Computed values

compound  space group  system  theory  remark  result  measured
FeGe2  No. 69  (001) plane strained biaxially by -2%  DFT (PBEsol)  -  density of states within about 0.4 eV of the Fermi level 0.531 states/eV per atom; largest spin moment on one atom 1.144 μB; mean in-plane stress, positive in tension -6.784 GPa  unstrained FeGe2 (I4/mcm): ordered moment 1 μB (for Fe, 4.2 K, approximate)
Hf5CN4  R-3m  +1.5% uniaxial strain along [1-100], other dimensions held  DFT (PBE)  -  mean distance to the nearest neighbour 2.274 Å; shortest distance from N to its first shell of neighbours 2.268 Å; longest distance from N to its first shell of neighbours 2.349 Å  -
YHfFe4  No. 216  -  PET-OMat-S (machine-learned potential)  -  bulk modulus 91 GPa  -
Ba2CaWO6  No. 87  (110) plane strained biaxially by -4.5%  PET-OMAD-S (machine-learned potential)  -  volume 13.8 Å³ per atom  unstrained Ba2CaWO6 (I4/m): volume 14.76 Å³/atom (diffraction)
hcp Zn  -  -  r2SCAN+D3(BJ)  -  density of states within about 0.2 eV of the Fermi level 0.171 states/eV per atom; mean Fermi velocity 15.14 10⁵ m/s  -
BiRuO3  No. 161  (0001) plane strained biaxially by -3%  DFT (r2SCAN)  -  density of states within about 0.2 eV of the Fermi level 0.676 states/eV per atom; energy relative to the unstrained cell 16.52 meV/atom; mean in-plane stress, positive in tension -5.941 GPa  -
HfTi2VO8  No. 47  ε_[001] = +2%, uniaxial  DFT (PBE)  doubtful: the average over energy may be far from the value at the Fermi level itself, and can even change the other way  density of states within about 0.4 eV of the Fermi level 0.252 states/eV per atom  -
CdSn2ZnO4  No. 44  -  r2SCAN+D3(BJ)  -  volume 16.4 Å³ per atom  -